Compound	Space group	Case	lab value	Method	Remark	Maximum zone-center phonon frequency (no LO-TO splitting) [cm-1]
scheelite-type YVO4	-	-	highest zone-centre phonon = 829.4 cm⁻¹ (Raman scattering)	r2SCAN	without LO-TO splitting	847
YScIn2N4	I4/mmm	-	-	LDA	without LO-TO splitting	500
Ni3Ge	P63/mmc	+2.4% uniaxial strain along [1-100]	-	LDA	without LO-TO splitting	318
beryllium zinc mercury sulfide Be2ZnHgS4	P-42m	-1% biaxial strain parallel to (001)	-	PET-OMAD-S (machine-learned potential)	without LO-TO splitting	552
Mn-Co-Pt compound Mn2CoPt9	P-3m1	-	-	PBEsol	not the ground state; without LO-TO splitting	214
hafnium thallium nitride Hf2TlN	P63/mmc	-	-	PET-OMat-S (machine-learned potential)	without LO-TO splitting	509
KMgPCl6	P312	-	-	PET-MAD-S 1.6 (machine-learned potential)	without LO-TO splitting	367
cesium lead bromide CsPbBr3	R-3c	+1.5% biaxial strain parallel to (0001)	-	r2SCAN	without LO-TO splitting	154